When V(Si)^0 (site 1 of 2) in MoHfSi2C4 [P3m1, No. 156] (32-atom cell) is calculated with LAK, the density of states within about 0.4 eV of the Fermi energy is 0.297 states/eV per atom.
We ran PBE+D4 on a (110) thin film of CdSe (cadmium(II) selenide) (about 13 Å thick, with S for the outermost Se) and found that its CBM depth below vacuum is 4.67 eV.
In experiments on NiO (Fm-3m), the ordered moment is 1.77 μB (rocksalt (cubic), antiferromagnetic, for Ni). We ran hybrid DFT (HSE06) on rock salt nickelous oxide (remark: not the ground state) and found that its max. atomic spin moment ms is 1.731 μ_B.
When MgLa2Ni2 [P4/mbm] is calculated with DFT (PBE), the density of states within about 0.4 eV of the Fermi energy is 0.768 states/eV per atom.
Experiment gives the (110) surface of ZnSe (F-43m) an electron affinity of 4.12 eV ((110) face, photoemission ionisation energy minus band gap). We ran DFT (r2SCAN) on a (110) slab of sphalerite zinc monoselenide (10.0 Å film) and found that its CBM depth below vacuum is 3.63 eV.
We ran DFT (r2SCAN) on a (0001) slab of B6P (boron subphosphide) [R-3m, No. 166] (7.9 Å film) and found that its avg. NN distance rNN is 1.725 Å, its film thickness measured between the outermost atomic centers is 6.396 Å and its minimum interatomic distance is 1.585 Å.
We ran MACE-MPA-0+D3(BJ) (machine-learned potential) on a 2D form of Ga2SeS [R3m, No. 160] (1 layer) and found that its energy of cleavage is 0.30 J/m^2.
When L21 AlFe2Nb is calculated with DFT (PBE), the a is 5.919 Å, the crystal density is 7.417 g/cm³, the avg. NN distance rNN is 2.563 Å and the minimum interatomic distance is 2.563 Å.
We ran rigid-ion Morse (force field) on a (11-20) slab of Sc2O3 (scandium sesquioxide) [R3m, No. 160] (6.8 Å film) and found that its E_surf is 1.37 J/m^2.
When a (11-20) slab of CuPt-ordered AlGaAs2 (6.0 Å film) is calculated with DFT (PBE), the CBM depth below vacuum is 4.90 eV.
When the (010) surface of Pb3GeSn2 [Imm2] (7.0 Å film) is calculated with DFT (PBEsol), the density of states within about 0.2 eV of the Fermi energy is 0.632 states/eV per atom.
We ran EAM (force field) on Al3Pt [Pm-3m, No. 221] and found that its cell volume per atom is 15.4 A^3/atom.
We ran DFT (PBE) on a (100) slab of PdF4 (palladium(IV) fluoride) [I41md, No. 109] (9.9 Å film) (remark: doubtful: it includes the strain energy of another functional's geometry) and found that its E_surf is 0.61 J/m^2.
We ran DFT (PBE) on RuCoGaAl [P4mm] (remark: without LO-TO splitting) and found that its maximum zone-center phonon frequency (no LO-TO splitting) is 336 1/cm.
When L12 Ni3Cu is calculated with LAK, the density of states within about 0.4 eV of the Fermi energy is 0.962 states/eV per atom, the spin polarization near EF is -70.75 % and the max. atomic spin moment ms is 0.679 μ_B.
When a (100) slab of RbO [Immm, No. 71] (8.3 Å film) is calculated with DFT (PBEsol), the ionization potential (IP) is 1.92 eV.